DFT results

tetragonal Nb2Co intermetallic [I4/mcm, No. 140], (110) biaxial strain, ε = -1.5% by PET-OMAD-S (machine-learned potential) => softest optical mode frequency at q = 0 (negative if unstable) 116.7 1/cm
α-quartz SiO2 [P3221], at 4.5 GPa by TPSS => atomic volume 12.0 Å^3/atom [experimental value: SiO2 (P3221) at ambient pressure: volume = 12.56 Å³/atom (diffraction)]
trigonal MoS3SeTi [P3m1, No. 156] by r2SCAN+D3(BJ) => a 3.280 angstrom, c lattice constant 12.29 angstrom, crystallographic density Dx 4.625 g/cm3, avg. NN distance rNN 2.435 angstrom, shortest Ti–neighbor distance in the first coordination shell 2.416 angstrom, distance from Ti to its farthest first-shell neighbor 2.422 angstrom
orthorhombic Ca4NPTe [Cmcm, No. 63] by DFT (PBEsol) (remark: doubtful) => mean electronic dielectric constant ε∞ 8.055, orientationally averaged refractive index in the long-wavelength limit 2.838
orthorhombic AlGa2NP2 [Imm2, No. 44], under an applied pressure of 8 GPa by PET-OMat-S (machine-learned potential) => atomic volume 15.9 Å^3/atom
orthorhombic Br2Cl2Cs2F2Se [Fmmm, No. 69] by DFT (r2SCAN) (remark: doubtful: the cell and its end members may not have kept one structure) => energy of mixing ΔE_mix (reference states: Cs2SeF2Cl4 and Cs2SeF2Br4, both in space group I4/mmm) -0.035 meV/atom
cubic VSi (vanadium silicide) [P213, No. 198] by DFT (r2SCAN) => isotropic Poisson ratio (VRH) 0.304, longitudinal wave velocity of the polycrystalline aggregate 7.789 km s⁻¹, speed of sound (shear waves, polycrystal) 4.133 km s⁻¹, Debye temperature from elastic constants 583.5 K
tetragonal V4GaGe (vanadium gallium germanide) [P4/mmm, No. 123], (001) biaxial strain, ε = -2% by DFT (r2SCAN) => perpendicular strain ε⊥ along the (001) normal 1.563 %
K2SrCdBiSb [I212121] by DFT (r2SCAN) => atomic volume 37.9 Å^3/atom
HgP2 [P63/mmc], at 8 GPa by r2SCAN+D3(BJ) (remark: doubtful: it relaxed to a cell whose proportions differ from the given one's by over 8%) => density of electronic states g(E) within roughly 0.2 eV on either side of the Fermi level 0.219 states/eV per atom
tetragonal AlBO4Zn [I-4, No. 82], (001) biaxial strain, ε = -0.8% by DD-r2SCANH => theoretical Eg^dir 8.399 eV
orthorhombic As4Co2LaMn2Y [C222, No. 21], keeping the LaYMn2Co2P4 lattice by DFT (r2SCAN) => softest optical mode frequency at q = 0 (negative if unstable) 51.87 1/cm
tetragonal Al5PSb4 [I-4, No. 82], (001) biaxial strain, ε = +1.2% by DFT (r2SCAN) => a 9.649 angstrom, c lattice constant 5.966 angstrom, crystallographic density Dx 3.904 g/cm3, avg. NN distance rNN 2.542 angstrom, shortest Al–neighbor distance in the first coordination shell 2.415 angstrom, distance from Al to its farthest first-shell neighbor 2.689 angstrom
Al3GaSi2O10 [Pnn2] by DFT (r2SCAN) => theoretical Eg^dir 5.234 eV
trigonal WCuAl intermetallic [P3112, No. 151] by AM05+SOC => density of electronic states g(E) within roughly 0.2 eV on either side of the Fermi level 0.616 states/eV per atom
monoclinic C2Ge3Sn5 [Cm, No. 8] by DFT (r2SCAN) => formation energy per atom 0.45 eV per atom
Cs3BS2O [Pm] by DFT (PBEsol) (remark: doubtful: the cell and its end members may not have kept one structure) => energy of mixing ΔE_mix (reference states: Cs3BO3 and Cs3BS3, both in space group P63/m) 0.599 meV/atom
tetragonal Ag2AlGaS4 (silver aluminum gallium sulfide) [I-4, No. 82] by DFT (PBEsol) => formation energy per atom -0.64 eV per atom
ZnTiGa2 [P4/mmm] by DFT (LDA) => density of electronic states g(E) within roughly 0.2 eV on either side of the Fermi level 0.259 states/eV per atom, ⟨vF⟩ 7.315 10⁵ m/s
TaPd2Ni [P4/mmm], -1.2% biaxial strain in the (001) plane by DFT (PBEsol) => density of electronic states g(E) within roughly 0.2 eV on either side of the Fermi level 1.644 states/eV per atom, ⟨vF⟩ 1.846 10⁵ m/s, spin polarisation in the vicinity of the Fermi level 8.01 %, maximum site-projected spin moment 0.101 μ_B, strain energy 4.420 meV/atom, average in-plane normal stress (+ tensile, − compressive) -4.201 GPa
hexagonal Cu2GeLa2Sn [P-6m2, No. 187] by hybrid DFT (HSE06) => arithmetic mean of the Voigt and Reuss shear moduli 45.97 GPa, Young's modulus E in the Hill approximation 114.0 GPa, stiffness matrix element C11 152.3 GPa, stiffness matrix element C12 47.72 GPa, stiffness matrix element C13 46.17 GPa, stiffness matrix element C33 92.84 GPa
Cd4ZnSe2Te3 [R3m], on the lattice of Hg4ZnSe2Te3 by HSE03 => theoretical Eg 0.77 eV
trigonal NbTiN (niobium titanium nitride) [P31m, No. 157] by DFT (PBEsol) (remark: doubtful) => ρab (phonon-limited, 300 K) 68.11 μΩ-cm, phonon resistivity ρph parallel to c at room temperature 53.68 μΩ-cm, electron-phonon coupling parameter 0.280, electron mean free path (EMFP) at room temperature 4.981 nm
orthorhombic MoNi3 intermetallic [Pmmm, No. 47] by DFT (PBEsol) => atomic volume 11.5 Å^3/atom [experimental value: MoNi3 (Pmmn): volume = 11.90 Å³/atom (diffraction)]
trigonal BeTe (beryllium telluride) [P-3m1, No. 164] by r2SCAN+rVV10 => atomic volume 23.7 Å^3/atom
hexagonal VCoGe (vanadium cobalt germanide) [P63/mmc, No. 194], (0001) plane strained biaxially by -2.4%, remaining dimensions unchanged by vdW-DF3-opt1 => strain energy 25.42 meV/atom, average in-plane normal stress (+ tensile, − compressive) -14.84 GPa
rhombohedral BeHgCd2S4 (beryllium mercury cadmium sulfide) [R3m, No. 160], keeping the BeHgZn2S4 lattice by DFT (r2SCAN) (remark: without LO-TO splitting) => ω_max(Γ) 687 1/cm
monoclinic Li3EuBi2S6 (lithium europium bismuth sulfide) [C2/m, No. 12] by DFT (PBEsol) => atomic volume 20.6 Å^3/atom
orthorhombic LaCu4In intermetallic [Cmmm, No. 65] by DFT (r2SCAN) => a 5.189 angstrom, b 9.448 angstrom, c lattice constant 4.258 angstrom, crystallographic density Dx 8.080 g/cm3, avg. NN distance rNN 2.646 angstrom
tetragonal RuPt2Al3 intermetallic [P4/mmm, No. 123] by DFT (r2SCAN) => density of electronic states g(E) within roughly 0.4 eV on either side of the Fermi level 0.230 states/eV per atom, highest Γ-point phonon frequency of the simulation cell 416.0 1/cm
trigonal C2Ge3Sn [P3m1, No. 156] by DFT (r2SCAN) => a 3.610 angstrom, c lattice constant 9.030 angstrom, crystallographic density Dx 5.878 g/cm3, avg. NN distance rNN 2.050 angstrom, shortest Ge–neighbor distance in the first coordination shell 1.975 angstrom, distance from Ge to its farthest first-shell neighbor 2.169 angstrom
Ba2FeWO6 [Fm-3m] by PET-OMat-S (machine-learned potential) => softest optical mode frequency at q = 0 (negative if unstable) 107.1 1/cm